Computed values

When Pd4In (#187) is calculated with PET-OMat-S (machine-learned potential), the c44 is 38.76 GPa.

We ran SevenNet-0 (machine-learned potential) on CdZn2Sc2O6 (#160) and found that its c44 is 31.55 GPa.

When K3TiF7 (#127) is calculated with PET-MAD-S 1.6 (machine-learned potential), the c44 is 25.42 GPa and the isotropic Poisson ratio (VRH) is 0.324.

When Ru4SiGe3 (#146) is calculated with PET-OMat-S (machine-learned potential), the c44 is 63.19 GPa.

When Mg10LiPb (P-62m) is calculated with PET-OMat-S (machine-learned potential), the c44 is 14.74 GPa.

When Ag2TaNbO6 (#148) is calculated with MACE-MPA-0+D3(BJ) (machine-learned potential), the c44 is 63.56 GPa, the isotropic Poisson ratio (VRH) is 0.330, the isotropic aggregate V_P is 5.870 km/s, the polycrystalline transverse sound velocity is 2.954 km/s and the Debye temperature derived from elastic moduli is 427.2 K.

When In3Al3N2Sb4 (P3m1) is calculated with PET-MAD-S 1.6 (machine-learned potential), the c44 is 21.00 GPa, the isotropic Poisson ratio (VRH) is 0.335, the isotropic aggregate V_P is 4.115 km/s, the polycrystalline transverse sound velocity is 2.049 km/s and the Debye temperature derived from elastic moduli is 234.0 K.

We ran MACE-MPA-0 (machine-learned potential) on Li9Pb4 (#194) and found that its c44 is 8.41 GPa.

We ran MACE-MPA-0 (machine-learned potential) on Cu2MnPtS4 (#121) and found that its c44 is 24.72 GPa, its isotropic Poisson ratio (VRH) is 0.399, its isotropic aggregate V_P is 3.986 km/s, its polycrystalline transverse sound velocity is 1.637 km/s and its Debye temperature derived from elastic moduli is 208.1 K.

We ran SevenNet-0 (machine-learned potential) on Co4AlSi (#187) and found that its c44 is 37.04 GPa.

We ran MACE-MPA-0 (machine-learned potential) on MnFePd3Ni3 (#99) and found that its c44 is 106.7 GPa.

We ran PET-OMat-S (machine-learned potential) on LaMg2Ge2 (#164) and found that its c44 is 27.41 GPa, its isotropic Poisson ratio (VRH) is 0.303, its isotropic aggregate V_P is 4.335 km/s, its polycrystalline transverse sound velocity is 2.306 km/s and its Debye temperature derived from elastic moduli is 261.1 K.

When wurtzite InSb (P63mc) is calculated with PBE+D3, the c44 is 16.36 GPa, the isotropic Poisson ratio (VRH) is 0.294, the Vickers hardness (empirical model) is 3.042 GPa, the isotropic aggregate V_P is 3.515 km/s, the polycrystalline transverse sound velocity is 1.899 km/s and the Debye temperature derived from elastic moduli is 192.6 K. Experiment gives InSb (F-43m) a Knoop hardness of 2.2 GPa, a longitudinal speed of sound of 3.59 km/s (293 K) and a transverse speed of sound of 1.91 km/s (293 K). Experiment gives InSb (sphalerite, F-43m) a Poisson's ratio of 0.27. Experiment gives InSb (zincblende, F-43m) a Debye temperature of 202.5 K (from elastic constants, referred to 0 K).

We ran SevenNet-0 (machine-learned potential) on Ti2TaWCo8 (#160) and found that its c44 is 54.16 GPa.

When Cd4HgSe5 (#119) is calculated with PBEsol, the c44 is 22.20 GPa, the isotropic Poisson ratio (VRH) is 0.367, the isotropic aggregate V_P is 3.440 km/s, the polycrystalline transverse sound velocity is 1.575 km/s and the Debye temperature derived from elastic moduli is 173.2 K.

We ran SevenNet-l3i5 (machine-learned potential) on Pb3HfTi2O9 (P4mm) and found that its c44 is 20.91 GPa, its isotropic Poisson ratio (VRH) is 0.304, its isotropic aggregate V_P is 3.344 km/s, its polycrystalline transverse sound velocity is 1.775 km/s and its Debye temperature derived from elastic moduli is 244.1 K.

When platinum dialuminide (#123) is calculated with MACE-MPA-0 (machine-learned potential), the c44 is 40.14 GPa.

When HfTa3C2N2 (#156) is calculated with SevenNet-l3i5 (machine-learned potential), the c44 is 70.09 GPa.

We ran PET-OMAD-S (machine-learned potential) on rhombohedral BaTiO3 (R3m) and found that its c44 is 39.81 GPa, its isotropic Poisson ratio (VRH) is 0.299, its isotropic aggregate V_P is 5.529 km/s, its polycrystalline transverse sound velocity is 2.959 km/s and its Debye temperature derived from elastic moduli is 420.8 K. As measured, BaTiO3 (P4mm) has a Poisson's ratio of 0.34 (ceramic, 298 K, about 99% dense, ultrasonic), a longitudinal speed of sound of 5.5 km/s (sample density 5.6 g/cm3) and a transverse speed of sound of 3160 m/s (298 K, poled ceramic, constant D).

We ran PET-OMAD-S (machine-learned potential) on TaV5CN5 (#156) and found that its c44 is 182.9 GPa, its isotropic Poisson ratio (VRH) is 0.279, its isotropic aggregate V_P is 7.783 km/s, its polycrystalline transverse sound velocity is 4.310 km/s and its Debye temperature derived from elastic moduli is 690.2 K.

When Zn4WO7 (#216) is calculated with PBEsol, the c44 is 55.11 GPa, the isotropic Poisson ratio (VRH) is 0.394, the isotropic aggregate V_P is 5.963 km/s, the polycrystalline transverse sound velocity is 2.491 km/s and the Debye temperature derived from elastic moduli is 356.9 K.

When CoNi2Ge6 (#139) is calculated with PET-OMat-S (machine-learned potential), the c44 is 27.72 GPa, the isotropic Poisson ratio (VRH) is 0.379, the isotropic aggregate V_P is 4.682 km/s, the polycrystalline transverse sound velocity is 2.067 km/s and the Debye temperature derived from elastic moduli is 279.5 K.

We ran MACE-MPA-0+D3(BJ) (machine-learned potential) on scandium sesquiselenide (#166) and found that its c44 is 12.03 GPa and its isotropic Poisson ratio (VRH) is 0.213.

We ran PET-OMat-S (machine-learned potential) on wurtzite HgTe (P63mc) and found that its c44 is 11.38 GPa, its isotropic Poisson ratio (VRH) is 0.317, its isotropic aggregate V_P is 2.589 km/s, its polycrystalline transverse sound velocity is 1.341 km/s and its Debye temperature derived from elastic moduli is 134.1 K. As measured, HgTe (F-43m) has a Poisson's ratio of 0.35 (290 K, Hill average from single-crystal stiffnesses) and a longitudinal speed of sound of 2.76 km/s (298 K). As measured, HgTe (sphalerite, F-43m) has a Debye temperature of 141 K.

When hcp cobalt metal (#194) is calculated with MEAM (force field), the c44 is 68.77 GPa, the isotropic Poisson ratio (VRH) is 0.311, the isotropic aggregate V_P is 5.895 km/s, the polycrystalline transverse sound velocity is 3.087 km/s and the Debye temperature derived from elastic moduli is 461.5 K. In experiments on it, the C44 is 75.5 GPa (single crystal, 300 K), the Poisson's ratio is 0.32 (single crystal, Voigt-Reuss average of measured single-crystal constants), the longitudinal speed of sound is 5798 m/s (hcp, polycrystal), the transverse speed of sound is 3037 m/s (hcp, polycrystal) and the Debye temperature is 445 K (compiled low-temperature limit).

When NaLaPI (#123) is calculated with PBE+D3, the c44 is 15.64 GPa, the isotropic Poisson ratio (VRH) is 0.256, the isotropic aggregate V_P is 4.305 km/s, the polycrystalline transverse sound velocity is 2.465 km/s and the Debye temperature derived from elastic moduli is 264.0 K.

We ran PET-OMat-S (machine-learned potential) on AuCoSn2 (#146) and found that its c44 is 37.98 GPa, its isotropic Poisson ratio (VRH) is 0.365, its isotropic aggregate V_P is 3.640 km/s, its polycrystalline transverse sound velocity is 1.677 km/s and its Debye temperature derived from elastic moduli is 206.6 K.

When Al3Ag (Pm-3m) (on the lattice of Pt3Ag) is calculated with PBE, the c44 is 20.13 GPa, the isotropic Poisson ratio (VRH) is 0.371, the isotropic aggregate V_P is 5.414 km/s, the polycrystalline transverse sound velocity is 2.454 km/s and the Debye temperature derived from elastic moduli is 326.8 K.

We ran PBEsol on InGaN2 (#123) and found that its c44 is 147.1 GPa.

We ran PET-MAD-S 1.6 (machine-learned potential) on NaCaLaCl6 (#149) and found that its c44 is 17.58 GPa.

We ran PBEsol on blue gold (AuIn2) and found that its c44 is 24.71 GPa, its polarization-averaged intraband plasma energy is 7.390 eV, its (ρλ)_avg over directions is 11.17 10⁻¹⁶ Ω m², its isotropic Poisson ratio (VRH) is 0.359, its isotropic aggregate V_P is 3.135 km/s and its polycrystalline transverse sound velocity is 1.472 km/s.

When InGa3Te2Se2 (#156) is calculated with LDA (remark: doubtful), the c44 is 10.65 GPa and the isotropic Poisson ratio (VRH) is 0.257.